Simulation summary

Within DFT-PBEsol, Ti₂₁N₂₃ in #123 is found to have a cell volume per atom of 9 A^3/atom.
Within DFT-r2SCAN, Sc₃Ge₆SbTe₁₂ in #2 is found to have a cell volume per atom of 30 A^3/atom.
Zr36Au16C18PS in Pm was studied in DFT-r2SCAN, where its cell volume per atom equals 17 A^3/atom.
Within r2SCAN+rVV10, CsHf₈GaSi₅Te₂ in #38 is found to have a cell volume per atom of 20 A^3/atom.
Within DFT-r2SCAN, HgGaO₂ in #12 is found to have a cell volume per atom of 14 A^3/atom.
Pd₅Au₄Sn in #65 was studied in DFT-r2SCAN, where its cell volume per atom equals 16 A^3/atom.
Within DFT-r2SCAN, Ta8AsS in P4mm is found to have a cell volume per atom of 18 A^3/atom.
Bi4TeI in P-3m1 was studied in r2SCAN+rVV10, where its cell volume per atom equals 37 A^3/atom.
IrSbS in Pmn21 was studied in r2SCAN+rVV10, where its cell volume per atom equals 19 A^3/atom. Measurements on IrSbS (Pca21) find a volume of 18.23 Å³/atom (diffraction).
Within DFT-r2SCAN, bismuth arsenate in #11 is found to have a cell volume per atom of 15 A^3/atom. Experiment gives BiAsO4 (P21/c) a volume of 13.35 Å³/atom (diffraction).
Within r2SCAN+rVV10, LiGdHg₂Cd₁₂S₁₆ in #121 is found to have a cell volume per atom of 25 A^3/atom.
LiZn₂InS₄ in #82 was studied in r2SCAN+rVV10, where its cell volume per atom equals 21 A^3/atom.
Within r2SCAN+rVV10, BiIn₃Se₆ in #12 is found to have a cell volume per atom of 27 A^3/atom.
Within DFT-r2SCAN, Co₂NbGe in #225 is found to have a cell volume per atom of 13 A^3/atom.
La3GdW6O23F in P1 was studied in DFT-r2SCAN, where its cell volume per atom equals 15 A^3/atom.
Within DFT-r2SCAN, Sc₄Zr₃Pt₈ in #221 is found to have a cell volume per atom of 19 A^3/atom.
Within DFT-r2SCAN, Ni₈Pt₈B in #38 is found to have a cell volume per atom of 13 A^3/atom.
Within DFT-PBEsol, ordered NiGe₀.₅Si₀.₅ in #11 is found to have a cell volume per atom of 12 A^3/atom.
Ti₄Ta₂Sn₃C₄ in #194 was studied in DFT-r2SCAN, where its cell volume per atom equals 14 A^3/atom.
AgAu3Sc4O8 in R-3m was studied in DFT-r2SCAN, where its cell volume per atom equals 14 A^3/atom.
Within DFT-r2SCAN, Ca8Mg7Ge9O32 in P1 is found to have a cell volume per atom of 13 A^3/atom.
thallium gallium telluride in #15 was studied in DFT-HSE06, where its cell volume per atom equals 36 A^3/atom. When TlGaTe2 (I4/mcm) is measured, the volume is 30.48 Å³/atom (diffraction).
ordered Ga₀.₅Al₀.₅IrTe₄ in #10 was studied in r2SCAN+D4, where its cell volume per atom equals 25 A^3/atom.
zinc nitride in #186 was studied in DFT-r2SCAN, where its cell volume per atom equals 13 A^3/atom.
Within DFT-HSE06, vanadium pentoxide in #40 is found to have a cell volume per atom of 18 A^3/atom. Measurements on V2O5 (Pmmn) find a volume of 12.91 Å³/atom (diffraction).
MgZn₂AlN₃ in #160 was studied in DFT-r2SCAN, where its cell volume per atom equals 11 A^3/atom.
Within r2SCAN+rVV10, SnRuTe in #14 is found to have a cell volume per atom of 22 A^3/atom.
Within DFT-r2SCAN, ordered CuGa₁.₅Al₁.₅Te₀.₅S₄.₅ in #1 is found to have a cell volume per atom of 21 A^3/atom.
KNaCaNbAs3 in Pnma was studied in DFT-r2SCAN, where its cell volume per atom equals 27 A^3/atom.
Within DFT-r2SCAN, MnGa₃Nb₁₁WO₃₆ in #1 is found to have a cell volume per atom of 12 A^3/atom.
La₈Ti₇TcSb₈O₄₈ in #149 was studied in DFT-r2SCAN, where its cell volume per atom equals 14 A^3/atom.
Within DFT-r2SCAN, lutetium fluoride in #165 is found to have a cell volume per atom of 11 A^3/atom.